DFT results

At the HSE06+D3(BJ) level, Au₂P₂Se₃O (space group Cm) (remark: without LO-TO splitting) shows a highest zone-center phonon of 986 cm-1.
According to DFT (r2SCAN), Sr₂LuWO₆ (space group C2/m) (under +4.5% shear between [100] and [010]) (remark: without LO-TO splitting) has a highest zone-center phonon of 810 cm-1.
According to GFN1-xTB (tight binding), 3R-tungsten disulphide (-0.8% axial strain in the [11̄00] direction) (remark: doubtful: it relaxed to a cell whose proportions differ from the given one's by over 8%; without LO-TO splitting) has a highest zone-center phonon of 447 cm-1. Measurements on unstrained WS2 (P63/mmc) find a highest zone-centre phonon of 438.3 cm⁻¹ (powder, 300 K, infrared reflectance).
According to DFT-PBEsol, MoSi2-type Au₂Al (+1% biaxial strain in (001), no Poisson relaxation) (remark: without LO-TO splitting) has a highest zone-center phonon of 185 cm-1.
At the DFT (r2SCAN) level, Zr₂Ti₂SnSb (space group I4mm) (using the Zr₂Ti₂BiSb cell parameters) (remark: without LO-TO splitting) shows a highest zone-center phonon of 288 cm-1.
At the DFT-PBEsol level, LiMgHgP (space group F4̄3m) (remark: without LO-TO splitting) shows a highest zone-center phonon of 259 cm-1.
At the PET-OMat-S (machine-learned potential) level, Cd₂ScGe (space group P4/mmm) (remark: without LO-TO splitting) shows a highest zone-center phonon of 199 cm-1.
At the DFT-PBEsol level, potassium cuprate(III) (KCuO₂) (space group Cmcm) (remark: without LO-TO splitting) shows a highest zone-center phonon of 666 cm-1.
At the PET-MAD-S 1.6+D3(BJ) (machine-learned potential) level, Cs₃At₂IBr₃Cl₃ (space group Cm) (remark: without LO-TO splitting) shows a highest zone-center phonon of 232 cm-1.
At the SevenNet-l3i5 (machine-learned potential) level, Ba₂Ag₂S₂Se (space group C2/m) (-1.5% (001) biaxial strain) (remark: without LO-TO splitting) shows a highest zone-center phonon of 230 cm-1.
At the DFT (r2SCAN) level, ZrNb₃C₃ (space group R3m) (at a pressure of 4.5 GPa) (remark: without LO-TO splitting) shows a highest zone-center phonon of 668 cm-1.
At the DFT-PBEsol level, α-rhombohedral boron (at a pressure of 2.5 GPa) (remark: without LO-TO splitting) shows a highest zone-center phonon of 1197 cm-1.
At the DFT-PBEsol level, Pd₅Ag₃ (space group Cmmm) (remark: without LO-TO splitting) shows a highest zone-center phonon of 212 cm-1.
According to hybrid DFT (HSE06), Ga (space group R-3m) (remark: without LO-TO splitting) has a highest zone-center phonon of 280 cm-1. Measurements on Ga (Cmce) find a highest zone-centre phonon of 246 cm⁻¹ (Raman scattering).
According to DFT (r2SCAN), Cu₂MnSnSSe₃ (space group Cm) (remark: without LO-TO splitting) has a highest zone-center phonon of 306 cm-1.
At the PET-OMat-S (machine-learned potential) level, BeZn₂O₃ (space group Imm2) (remark: without LO-TO splitting) shows a highest zone-center phonon of 726 cm-1.
According to PET-MAD-S 1.6 (machine-learned potential), CaCd₂Zn₂Te₅ (space group R3m) (+1.5% axial strain in the [0001] direction) (remark: without LO-TO splitting) has a highest zone-center phonon of 232 cm-1.
According to SevenNet-0 (machine-learned potential), K₃VS₂Se₂ (space group Cmm2) (remark: without LO-TO splitting) has a highest zone-center phonon of 428 cm-1.
At the DFT (r2SCAN) level, HgHfCl6 (space group R-3) (remark: without LO-TO splitting) shows a highest zone-center phonon of 340 cm-1.
At the hybrid DFT (HSE06) level, In₃AlPAs₃ (space group Pmm2) (at a pressure of 2 GPa) (remark: without LO-TO splitting) shows a highest zone-center phonon of 398 cm-1.
According to DFT-PBEsol, Pd2Ni4ZnCd5 (space group I4/mmm) (at 4.5 GPa) (remark: without LO-TO splitting) has a highest zone-center phonon of 250 cm-1.
According to PET-OMAD-S (machine-learned potential), Hg₃ZnSe₂Te₂ (space group Amm2) (using the Cd₃ZnSe₂Te₂ cell parameters) (remark: without LO-TO splitting) has a highest zone-center phonon of 176 cm-1.
According to PET-OMat-S (machine-learned potential), Nb₆TiPt (space group Pm3̄) (remark: without LO-TO splitting) has a highest zone-center phonon of 253 cm-1.
At the DFT-PBEsol level, MnCo (space group Pmma) (at 4 GPa) (remark: without LO-TO splitting) shows a highest zone-center phonon of 332 cm-1.
At the DFT (r2SCAN) level, ordered In₀.₅Al₀.₅Bi (space group I4̄2d) (remark: without LO-TO splitting) shows a highest zone-center phonon of 284 cm-1.
At the DFT (r2SCAN) level, PtNi5 (space group Cmmm) (on the lattice of CoNi5) (remark: without LO-TO splitting) shows a highest zone-center phonon of 326 cm-1.
At the PET-OMAD-S (machine-learned potential) level, CaPtP (space group P6₃/mmc) (remark: without LO-TO splitting) shows a highest zone-center phonon of 359 cm-1.
According to DFT-PBEsol, ordered ZnS₀.₅Te₀.₅ (space group R3m) (remark: without LO-TO splitting) has a highest zone-center phonon of 298 cm-1.
According to r²SCAN+rVV10, Hf₃PtS₃Se₅ (space group P3m1) (-1% (0001) biaxial strain) (remark: without LO-TO splitting) has a highest zone-center phonon of 327 cm-1.
According to DFT-PBEsol, InGaTeS₅ (space group P1) (remark: without LO-TO splitting) has a highest zone-center phonon of 374 cm-1.
At the DFT (r2SCAN) level, PbGaAlO4 (space group P4/nbm) (remark: without LO-TO splitting) shows a highest zone-center phonon of 787 cm-1.
At the PET-OMat-S (machine-learned potential) level, SrYSi₄ (space group I4̄m2) (using the SrYAl₄ cell parameters) (remark: without LO-TO splitting) shows a highest zone-center phonon of 374 cm-1.